Hg3Se2Cl2 (I213): calculated and measured properties

Density
- calculated, r²SCAN+rVV10: 7.42 g/cm³
- calculated, DFT-PBE: 6.72 g/cm³
- calculated, DFT-HSE06: 6.92 g/cm³
- calculated, DFT-r2SCAN: 7.12 g/cm³
- calculated, HSE06+D3: 7.53 g/cm³
- lab: 7.65 g/cm³ (cubic, X-ray density)

Band gap
- calculated, DFT (LDA): 1.71 eV
- calculated, MVS: 2.97 eV
- calculated, SCAN: 2.11 eV
- calculated, DFT-PBEsol: 1.82 eV
- calculated, HISS+SOC: 3.35 eV
- calculated, PBEsol+D3(BJ): 1.82 eV
- calculated, GW (G0W0@HSE06): 3.52 eV
- calculated, r²SCAN+rVV10: 2.22 eV
- calculated, DFT-PBE: 1.81 eV
- calculated, DFT-HSE06: 2.89 eV
- calculated, DFT-r2SCAN: 2.27 eV
- calculated, HSE06+D3: 2.88 eV
- lab: 3.2 eV (diffuse reflectance)

Lattice constant a
- calculated, DFT-PBEsol: 9.091 Å
- calculated, DFT-HSE06: 9.273 Å
- lab: 9.06 Å